First-principles data

Task: estimate the SCAN result for La₃LuSe₆ (Pnnm).
Answer: lattice constant a 14.734 Å, lattice constant b 17.725 Å and lattice constant c 4.177 Å
In experiments on it, a = 14.62, b = 17.574, c = 4.154 Å (single crystal, 193 K, single-crystal X-ray diffraction, on the paper's own axes).

Q: What does B3LYP give for orthorhombic PbCl₂?
A: The lattice constant a is 7.973 Å, the lattice constant b is 4.596 Å and the lattice constant c is 9.936 Å.
Experimentally, it has a = 7.608, b = 4.525, c = 9.03 Å (on the paper's own axes).